Simulation summary

Within GGA-PBE, SrGa₃ in P6₃/mmc (NSP calculation) is found to have a mass per unit volume of 5.16 g/cm3, a cohesive energy of 2.75 eV per atom and a total DOS at the Fermi energy of 0.48 per eV per atom. Within r²SCAN, Rb₂TaF₇ in Pmmn is found to have a mass per unit volume of 4.42 g/cm3, a decomposition energy (negative if stable) of -36 meV per atom and a cohesive energy of 5.02 eV per atom. Within r²SCAN, KTlI₂ in P6̄m2 is found to have a magnetic moment of 0.0 μB/atom. Within GGA-PBE, BaAu2 in P6/mmm is found to have a mass per unit volume of 10.10 g/cm3, a decomposition energy (negative if stable) of -130 meV per atom, a cohesive energy of 3.42 eV per atom and a total DOS at the Fermi energy of 0.32 per eV per atom. Ta₄NiSi in P4/mcc was studied in r²SCAN, where its magnetic moment equals 0.0 μB/atom. Within r²SCAN, ScCuPb in Pnma is found to have a volume per atom of 20 Å³/atom. V₃Be in Pm3̄n was studied in GGA-PBE, where its mass per unit volume equals 5.48 g/cm3, its cohesive energy equals 4.97 eV per atom and its total DOS at the Fermi energy equals 1.38 per eV per atom. Within r²SCAN, Pd₄CuZn₃ in P4/mmm (NSP calculation) is found to have a bulk elastic modulus of 164 GPa. Within HSE, CdTiO3 in Pmc21 is found to have a computed smallest valence-to-conduction band separation at the same k-point of 3.97 eV. Measurements on CdTiO3 (Pnma) find a band gap of 2.8 eV (powder, diffuse reflectance). SrFeF6 in C2/m was studied in r2SCAN+U, where its formation energy per atom equals -2.9 eV per atom. Within HSEsol, K₂AgSb in Cmcm is found to have a formation energy per atom of -0.5 eV per atom. Within r2SCAN+U, Li₃Fe₅Mo₂O₁₀ in P1̄ is found to have a volume per atom of 10 Å³/atom. Within r2SCAN+rVV10, CsRhO₂ in C2/m is found to have a bulk elastic modulus of 39 GPa. anti-K2NiF4-type Ba₄Bi₂O was studied in r2SCAN+rVV10, where its magnetic moment equals 0.0 μB/atom. KLaSn in Pnma was studied in HSE, where its computed band gap Eg equals 1.0 eV. Within r2SCAN+U, vanadium(II) oxide in Cmcm is found to have a magnetic moment of 0.0 μB/atom. Within r²SCAN, Sr₂Rh₃Pb₂ in R3̄m is found to have a volume per atom of 23 Å³/atom. Within GGA-PBE, elemental silicon in Pm is found to have a magnetic moment of 0.0 μB/atom. SrPb₃Se₄ in Pm3̄m was studied in r2SCAN+rVV10, where its magnetic moment equals 0.0 μB/atom. Hf₆Pt₂As in P6̄2m was studied in r²SCAN, where its volume per atom equals 20 Å³/atom. Within r²SCAN, AgTi₆S₁₂ in C2/m is found to have a formation energy per atom of -1.4 eV per atom. Within r²SCAN, LaTeF in Pnma is found to have a formation energy per atom of -3.0 eV per atom. L-SbOF in Pnma was studied in r2SCAN+D4, where its volume per atom equals 16 Å³/atom. When SbOF (Pnma) is measured, the volume is 16.62 Å³/atom (diffraction). Within G0W0@HSE06, Sr₂BN₂(N₃) in R3̄m (start: HSE06) is found to have a lowest direct HSE06+G0W0 bandgap of 4.95 eV and a difference between the lowest direct and fundamental band gaps (E_dir − Eg) from G₀W₀ on top of HSE06 of 0.36 eV. SrCm₂HfO₆ in P2₁ was studied in r²SCAN, where its formation energy per atom equals -3.5 eV per atom. CsYSn₂S₆ in P6₃/mcm was studied in GGA-PBE, where its formation energy per atom equals -1.0 eV per atom. K2Tl2Al3F13 in P21/m was studied in r2SCAN+rVV10, where its shear modulus μ equals 18 GPa and its E-modulus equals 46 GPa. Within r²SCAN, TiNi in P-3 is found to have a computed band gap Eg of 0.0 eV. In the lab, TiNi (phase not stated) shows a band gap of 0 eV (metallic, no gap). Within GGA-PBE, MnFeCo₂P₂ in Pmn2₁ is found to have a maximum atomic magnetic moment μ_max of 2.62 μ_B, a volume magnetization μ0M of 0.89 T, an absolute spin polarisation at the Fermi level of 18 % and a magnetic energy difference ΔE = E_other − EFM (lowest-energy other order) of 123 meV per magnetic atom. Within DD-r2SCANH, Be₂(CO₃)F₂ in Cmm2 is found to have a computed band gap Eg of 11.7 eV. Within r²SCAN, Sr2ZrGeO6 in P4/mbm is found to have a mass per unit volume of 5.80 g/cm3, a decomposition energy (negative if stable) of 46 meV per atom and a cohesive energy of 6.03 eV per atom. BaCaMn₂Ge₂ in P4/nmm was studied in r²SCAN, where its bulk elastic modulus equals 32 GPa.